Calculated properties

We ran HSE06 on K$_2$TaNbO$_6$ [No. 44] and found that its V/N is 12.8 A^3/atom.

We ran rSCAN on FePbGe [No. 57] and found that its near-Fermi-level density of states (DOS, window half-width ≈ 0.4 eV) is 0.645 states/eV per atom, its spin polarisation of the electronic states near the Fermi level is -31.95 % and its largest atomic spin magnetic moment is 2.679 μ_B.

Experiment gives C12H8O2S (C2/c) at ambient pressure a volume of 10.61 Å³/atom (173 K, diffraction). When C$_{12}$H$_8$O$_2$S [No. 15] (at 1.5 GPa) is calculated with r2SCAN+D3(BJ), the V/N is 9.4 A^3/atom.

When CaSnI$_4$ [No. 12] is calculated with HSE06 (remark: doubtful: it includes the strain energy of another functional's geometry), the ΔE$_f$ is -1.24 eV per atom.

When Cd2ZnSSe2 [Cmc21] is calculated with HSE06, the V/N is 25.7 A^3/atom.

We ran rVV10 on C12H8AgN5O3 [C2, No. 5] (at 1 GPa) (remark: without LO-TO splitting) and found that its top zone-centre optical mode is 3154 cm-1.

When CrZn6Ga6 [C2/m] is calculated with MACE-MPA-0 (machine-learned potential), the lowest ω$_{opt}$(Γ) (< 0 if imaginary) is 35.11 cm-1.

When FeCu$_4$S$_5$ [No. 82] is calculated with MACE-MPA-0 (machine-learned potential), the bulk elastic modulus is 74 GPa.

We ran PBEsol on Sn$_2$Cd$_2$S$_3$Se [No. 25] and found that its photon energy at which the absorption coefficient reaches 10 μm⁻¹ is 1.578 eV, its optical reflectivity at a wavelength of 589 nm is 30.27 %, its n at 589 nm is 2.686, its optical constant k at λ = 589 nm is 1.350, its n at 193 nm is 1.233 and its optical constant k at λ = 193 nm is 1.970.

When InGa$_6$N$_7$ [No. 146] is calculated with HISS, the computed VBM–CBM gap is 3.33 eV.

We ran r2SCAN on SrHg$_2$Ga$_2$ [No. 129] (+2% biaxial strain in the (110) plane, other dimensions held) and found that its average nearest-neighbor distance ⟨d$_{NN}$⟩ is 2.888 Å, its shortest Ga–X distance (X in the first shell) is 2.689 Å and its longest Ga bond length in the first coordination shell is 2.795 Å.

We ran DD-RSH-CAM on CdSn$_3$O$_4$ [No. 107] and found that its computed VBM–CBM gap is 0.87 eV.

When Pb$_4$SnSe$_3$Te$_2$ [No. 107] (+1% biaxial strain in the (001) plane) is calculated with MS2, the computed VBM–CBM gap is 0.44 eV.

We ran PBEsol on cubic SrTiO$_3$ [No. 221] (remark: doubtful: two programs disagree under PBEsol) and found that its optical reflectivity at a wavelength of 589 nm is 23.87 % and its optical constant k at λ = 193 nm is 0.748.

When BaSr$_2$Mg$_3$O$_6$ [No. 5] (+4.5% shear strain between [100] and [010]) is calculated with vdW-DF2, the electron effective mass is 0.40 m0.

Experimentally, unstrained Ni (fcc, Fm-3m) has a saturation moment per atom of 0.616 μB (ground state, T = 0). When hcp Ni [P63/mmc] (-1.5% uniaxial strain along [0001]) is calculated with PBEsol+SOC, the total magnetic moment per atom is 0.62 μ_B/atom.

We ran SCAN on Ga$_5$Al$_3$TeSe$_7$ [No. 156] (-0.75% biaxial strain in the (0001) plane) and found that its reciprocal of the direction-averaged inverse hole effective mass is 0.262 m0.

We ran r2SCAN on Nb$_3$Mn$_5$Co$_3$Zn [No. 156] (+1.5% uniaxial strain along [0001]) (remark: doubtful) and found that its near-Fermi-level density of states (DOS, window half-width ≈ 0.4 eV) is 0.986 states/eV per atom, its spin polarisation of the electronic states near the Fermi level is -15.98 % and its largest atomic spin magnetic moment is 2.456 μ_B.

When NbTa$_4$PtAl$_2$ [No. 6] is calculated with r2SCAN+SOC, the V/N is 16.8 A^3/atom.

When ZrFeGa$_5$ [No. 123] is calculated with SOGGA, the ΔE$_f$ is -0.46 eV per atom.

When Li$_2$MgCl$_4$ [No. 65] is calculated with LDA, the reciprocal of the direction-averaged inverse hole effective mass is 1.125 m0.

When Ga4In4P5As3 [Pmm2] is calculated with HSE06, the computed VBM–CBM gap is 1.29 eV.

We ran v2-sregTM on Ti4MnAu3 [P4/mmm] (remark: doubtful) and found that its total magnetic moment per atom is 0.23 μ_B/atom.

We ran HSE06 on HfZr$_4$Zn$_5$ [No. 123] and found that its computed VBM–CBM gap is 0.00 eV.